DFT results

crystal  symmetry  system  lab value  method  remark  highest phonon wavenumber at q = 0 (without LO–TO splitting) [cm⁻¹]
IrRuCo2  P4/mmm  -  -  PBE  without LO-TO splitting  215
N₅Nb₃Ta₂  #187  -2.25% (0001) biaxial strain, out-of-plane dimension fixed  -  PBE  without LO-TO splitting  643
CHfNTi  #123  -2% equibiaxial strain in (001)  -  PBE  without LO-TO splitting  596
AlBi₂Ga  #156  -  -  PBE  without LO-TO splitting  278
Ca4CI4  I4/mmm  -  -  PET-MAD-S 1.6+D3(BJ) (machine-learned potential)  without LO-TO splitting  360
spinel magnesium gallium oxide  -  -3% equibiaxial strain in (001)  unstrained MgGa2O4 (alloy, Fd-3m): highest zone-centre phonon = 744 cm⁻¹ (Raman)  PBEsol  without LO-TO splitting  699
AlGaSb₂  #115  -  -  PBEsol  without LO-TO splitting  334
C₈GeSi₇  #160  -  -  MACE-MPA-0 (machine-learned potential)  without LO-TO splitting  861
indium monoiodide  #63  -  -  MACE-MPA-0 (machine-learned potential)  without LO-TO splitting  76
STe₂Y₂  #166  -  -  LDA  without LO-TO splitting  241
NiO  -  sheet  -  SevenNet-0 (machine-learned potential)  without LO-TO splitting  294
BiO₆Pb₂V  #123  -  -  MACE-MPA-0 (machine-learned potential)  not the ground state; without LO-TO splitting  680
Cl₆CsRbTi  #216  -  -  PBE  without LO-TO splitting  313
AlBa₄Ga₃H₄Si₄  #156  at the lattice parameters of Sr₄AlGa₃Si₄H₄  -  PBEsol  without LO-TO splitting  1248
iridium monosilicide  #198  -0.5% uniaxial deformation along [001]  -  CHGNet 0.3.0 (machine-learned potential)  without LO-TO splitting  222
AlNaSi  #129  -0.75% uniaxial deformation along [001]  -  PET-MAD-S 1.6 (machine-learned potential)  without LO-TO splitting  400